Calculated properties

Formula; Space group; Case; Functional; Remark; Result; measured
LaAgAl3; I4mm; -; r2SCAN; -; formation energy -0.5 eV per atom; -
barium silicide (BaSi2); P6/mmm, no. 191; -; r²SCAN+rVV10; -; volume 25 Å³ per atom; volume 26.87 Å³/atom (diffraction)
disilver selenide (Ag2Se); Cmcm, no. 63; -; r2SCAN; -; formation energy -0.1 eV per atom; Ag2Se (P212121): formation enthalpy -37.67 kJ/mol
Ba4Ge2O; P21/m; -; r²SCAN+rVV10; -; "elongation of the equilibrium shape 1.17; flatness of the equilibrium shape 1.39; share of the equilibrium shape on its main form of face 19 %; mean surface energy of the equilibrium shape 0.49 J/m²; formation energy of a 5 nm particle -1.074 eV per atom; sphericity of the equilibrium shape 0.93"; -
Al4NiCoLi2; P4/mmm, no. 123; -; PBEsol; -; "shear modulus 60 GPa; Young's modulus 145 GPa"; -
(001)-oriented Pb2Ra3O3 surface; P4/nmm, no. 129; -; r2SCAN; on the first side of (001), with the saddle 0.02 eV below the gas; barrier to splitting gaseous H2 in r2SCAN 0 eV; -
La3ZnAlO7; P63; -; r2SCAN; -; net magnetic moment 0.0 μB per atom; -
Ta8Sc7N16; R-3m, no. 166; -; r2SCAN; -; bulk modulus 294 GPa; -
Al3LiAs2Se2; P-4m2, no. 115; -; r²SCAN+rVV10; -; bulk modulus 56 GPa; -
Ru4Pb3O13; Pmma, no. 51; -; r2SCAN; -; "density 7.67 g/cm³; energy above competing phases -15 meV/atom; cohesive energy 4.74 eV/atom"; -
ScAl3N4; Cm; -; r²SCAN+rVV10; -; bulk modulus 189 GPa; -
alpha-sodium disulphide; -; -; r²SCAN+rVV10; -; "shear modulus 16.6 GPa; Young's modulus 42.5 GPa"; -
Sr4SbTe2Br; I4/mmm, no. 139; -; r²SCAN+rVV10; -; "density 4.61 g/cm³; energy above competing phases 10 meV/atom; cohesive energy 4.02 eV/atom"; -
VZn2O4; Imma, no. 74; -; HSE06; -; calculated band gap 3.0 eV; -
CuAgBaGeS4; I-4, no. 82; -; HSE06; -; calculated band gap 2.0 eV; -
Pt2GeAsSe2; P21; (001) surface; the study of adsorption in HSE06+D4 (starting from r²SCAN's structures); -; "adsorption energy of H by HSE06+D4 -0.35 eV; adsorption energy of S by HSE06+D4 0.54 eV; adsorption energy of H less that of S by HSE06+D4 -0.89 eV"; -